Computed values

crystal, space group, system, theory, computed VBM–CBM gap [eV], experiment
KNbO3, Pm-3m, -2% biaxial strain in the (001) plane, GW (G₀W₀@LDA), 2.67, -
ordered Sn₀.₆₂₅Si₀.₃₇₅, P4̄3m, -, hybrid DFT (HSE06), 0.34, -
zinc selenide, P6₃mc, on the lattice of ZnS, LAK, 3.00, "unstrained ZnSe (zincblende, F-43m): band gap = 2.67 eV"
2H-CuGaO2, P63/mmc, -1.5% biaxial strain in the (0001) plane, mBJ, 1.22, unstrained CuGaO2 (delafossite): optical gap = 3.6 eV (direct absorption edge)
PbSb2O6-type calcium metaantimonate, P3̄1m, +0.75% uniaxial strain along [1-100], GLLB-SC, 5.53, "unstrained CaSb2O6 (P-31m): band gap = 5.0 eV (powder, optical)"
PbZrO3, Pm-3m, on the lattice of PbTiO3, DFT (PBE), 2.39, -
Ni₃Au₃Sn₂, R3m, at 20 GPa, vdW-DF-C09, 0.00, -
zinc silicon nitride, P3m1, at 10 GPa, DFT (PBE), 0.90, -